r2SCAN+rVV10 gives Bi3SbPo2Te4 (R-3m) a volume of 35.2 Å³/atom. r2SCAN gives orthorhombic VCoP (Pnma) a formation energy per atom of -0.84 eV/atom. r2SCAN+U gives tetragonal Cu8MnTa10F60 (I4/m) a density ρ of 3.02 g/cm3 and an E_hull (compound itself excluded from the hull) of 63 meV per atom. r2SCAN predicts that rhombohedral AuSn5Ge (R3m) has a volume of 30.5 Å³/atom. r2SCAN predicts that the (013) surface of HfMnSi (Pnma) has an electron work function of 4.09 eV. r2SCAN predicts that rhombohedral Li2Y2Ge2Mo9O24 (R3m) has a shear modulus G of 36 GPa and a Young's modulus (Y) of 93 GPa. r2SCAN+rVV10, harmonic gives Bi (I41/amd) a lowest zone-center optical phonon frequency from r2SCAN (imaginary modes shown as negative) of 35 1/cm, a r2SCAN wavenumber of the highest optical mode at Γ excluding the non-analytical term of 62 1/cm, a minimum r2SCAN phonon frequency at cell-doubling zone-boundary points (negative if imaginary) of -20 1/cm, a largest-magnitude imaginary frequency in the r2SCAN phonon spectrum (shown as negative, 0 if none) of -20 1/cm and a maximum phonon energy ħω_max (r²SCAN) of 84 1/cm. Experiment gives Bi (phase not stated) a highest zone-centre phonon of 97 cm⁻¹ (single crystal, A1g mode, Raman spectroscopy). r2SCAN+rVV10 predicts that rhombohedral La2GeS (R-3m) has a bulk elastic modulus of 66 GPa. r2SCAN+U predicts that rhombohedral InAl2GeO6 (R-3) has a density ρ of 4.82 g/cm3. HSE06 gives monoclinic La2CuTi2O8 (Pc) a calculated energy band gap of 2.74 eV. HSE06 gives orthorhombic silicon dioxide (Ama2) a calculated energy band gap of 7.57 eV. In experiments on SiO2 (quartz, P3121), the band gap is 9.0 eV (approximate). HSE06 gives beta-tantalum oxynitride (P21/c) a Young's modulus calculated with HSE06 of 378 GPa, a shear modulus calculated with the HSE06 hybrid functional of 147 GPa, a B (HSE06) of 299 GPa and a specific acoustic impedance of 73.8 MRayl. HSE06 gives HoOBr (Pmmn) (remark: 4f levels left out) a calculated energy band gap of 5.66 eV. r2SCAN+U gives tetragonal CsFeO2 (P42/mnm) a largest atomic magnetic moment of 3.70 Bohr magnetons, a saturation magnetization of 0.00 T and an energetic preference for ferromagnetism over the lowest-lying alternative ordering of -301 meV per magnetic atom. Experimentally, CsFeO2 (Pbca) has an ordered moment of 3.9 μB (for Fe, neutron powder diffraction). r2SCAN+U predicts that rhombohedral BaFe2TiO6 (R3m) has a density ρ of 5.43 g/cm3 and an E_hull (compound itself excluded from the hull) of 30 meV per atom. r2SCAN+rVV10 gives Ni2GaAlS5 (P4/nmm) a volume of 18.6 Å³/atom. r2SCAN+U gives SrMn3O4 (Pmmm) a volume of 12.5 Å³/atom. r2SCAN gives monoclinic Hf2NiGe (P21/m) a volume of 17.3 Å³/atom. r2SCAN+rVV10 predicts that SrHgSn (P63mc) has a volume of 28.5 Å³/atom. r2SCAN+rVV10 predicts that Ti2MoAs5 (C2/m) (no spin) has a formation energy per atom of -0.52 eV/atom. PBEsol+DMFT at 600 K with a fixed double counting gives cubic BaMnGa3 (Pm-3m) (double counting: fixed, bands: pbesol, kelvin: 600) a magnetic-ion character at the poorer band edge in DMFT, set to 0 if gapless or if a wide band determines the gap of 0.00 %. r2SCAN predicts that the (310) surface of Ba3SrTa2Mo2O12 (Pn-3m) (remark: may be polar) has an E_surf of 1.49 J/m2. r2SCAN+U gives Cu6InO8 (Fm-3m) a density ρ of 5.37 g/cm3 and an E_hull (compound itself excluded from the hull) of 45 meV per atom. HSE06 predicts that orthorhombic diantimony trioxide (P212121) has a calculated smallest valence-to-conduction band separation at the same k-point of 3.72 eV and a calculated E_g (with SOC) of 3.51 eV. Measurements on Sb2O3 (Pccn) find an optical gap of 3.32 eV (taking the transition as direct, at an unstated temperature, by diffuse reflectance, on a powder). Measurements on Sb2O3 (phase not stated) find a band gap of 4.2 eV.